DFT results

| Formula | Symmetry | experimental value | Theory | V/N [Å3/atom] |
|---|---|---|---|---|
| potassium metagallate | P3̄m1 | KGaO2 (Pbca): volume = 15.07 Å³/atom (diffraction) | PET-MAD-S 1.6 (machine-learned potential) | 12 |
| fluorite-type stannic oxide | - | SnO2 (P42/mnm): volume = 11.97 Å³/atom (diffraction) | LAK | 11 |